Calculated properties

As measured, ZrCr2 (Fd-3m) has a volume of 15.65 Å³/atom (diffraction). Calculations on ZrCr2 intermetallic (Cmcm) with r2SCAN yield a V/N of 16.6 A^3/atom.

Calculations on CaHfS3 (Pnma) with r2SCAN yield a shear modulus μ of 45 GPa and a Young's modulus of 113 GPa.

With r²SCAN+rVV10, we obtain for V5Se8 (C2/m) a V/N of 19.9 A^3/atom.

With r2SCAN, we obtain for the nickel germanide Ni5Ge (Cmme) a magnetic moment of 0.00 μB per atom.

Calculations on CrIrO4 (Cmmm) with PBEsol+DMFT at 600 K yield a spectral weight on magnetic ions normalised to the total at the poorer edge of the DMFT energy gap, assigned 0 if there is no gap or a broad band sets it of 0.00 %.

In the lab, LaBi2O4Cl (P21/c) shows a band gap of 2.79 eV (powder, optical absorption edge). Calculations on LaBi2O4Cl (P21/c) (start: HSE06) with GW (G0W0 from HSE06) yield a calculated Eg of 4.06 eV.

With r2SCAN, we obtain for wolframite-type GaTaO4 (P2/c) a density ρ of 8.22 g/cc, a formation energy with respect to competing phases of -15 meV atom⁻¹ and a cohesion energy of 6.38 eV per atom.

With r2SCAN, we obtain for the thallium strontium iridium oxide TlSr2IrO6 (P-1) a formation energy from the elements of -1.78 eV per atom.

With r²SCAN+rVV10, we obtain for ordered GaSb0.5P0.5 (2 1 1) (I-42d) a surface formation energy of 0.89 J/m2.

Calculations on enargite AsCu3S4 with HSE06 yield a magnetic moment of 0.00 μB per atom.

With AMSET (on r²SCAN's bands), we obtain for ordered AuI1.5Br0.5 (P-1) an electron mobility (μe) of the cell's absorber of 19.2 cm²/Vs and a μh in the photovoltaic cell of 7.2 cm²/Vs.

Calculations on In2MoO4(TeO3)2 (P21/c) with HSE06 yield a calculated Eg^dir of 4.03 eV and a calculated band gap with SOC of 3.96 eV.

Calculations on ZrTi2Bi intermetallic (Cmcm) with r2SCAN yield a shear modulus μ of 36 GPa and a Young's modulus of 96 GPa.

With the RPA on the volume (on r²SCAN's orbitals), we obtain for the silver aluminum tin telluride AgAlSnTe4 (I-4) a volume in the random-phase approximation of 32.88 A^3/atom.

Calculations on the tantalum cobalt boride TaCo2B2 (C2/m) with r2SCAN yield a largest local moment of 1.15 μB, a saturation magnetization of 0.00 T, an absolute spin polarisation at the Fermi level of 0.00 % and a ferromagnetic stabilization energy relative to the lowest competing magnetic order of -23 meV per magnetic atom.

Calculations on the zinc beryllium selenide Zn3BeSe4 (I-42m) with derived from DFT (r²SCAN) yield a r²SCAN bandgap before the G₀W₀ correction of 2.53 eV.

With r2SCAN, we obtain for Mn2Fe5Al (I4/mmm) a magnetic moment of 1.55 μB per atom.

Calculations on TiSi2-type Ge2Ti (0 0 1) with r2SCAN yield a surface formation energy of 1.65 J/m2.

With r2SCAN, we obtain for Mg2O5S (C2/m) a density ρ of 2.64 g/cc, a formation energy with respect to competing phases of 50 meV atom⁻¹ and a cohesion energy of 4.86 eV per atom.

With r2SCAN, we obtain for CoNi2Sn4 intermetallic (C2/m) a magnetic moment of 0.00 μB per atom.

Calculations on ScInTe3 (Cmc21) with r2SCAN yield a density ρ of 5.24 g/cc, a formation energy with respect to competing phases of 16 meV atom⁻¹ and a cohesion energy of 3.58 eV per atom.

Calculations on NOTi3 (R3c) with r2SCAN yield a magnetic moment of 0.00 μB per atom.

With the RPA on a reaction (on r²SCAN's orbitals), we obtain for the niobium silicide Nb3Si2 (P4/mbm) an energy released by reactive uptake of H2 in the random-phase approximation of 0.17 eV per molecule.

With the RPA on a reaction (on r²SCAN's orbitals), we obtain for the zirconium nickel arsenide Zr2NiAs (P21/m) an energy released by reactive uptake of H2 in the random-phase approximation of 0.98 eV per molecule.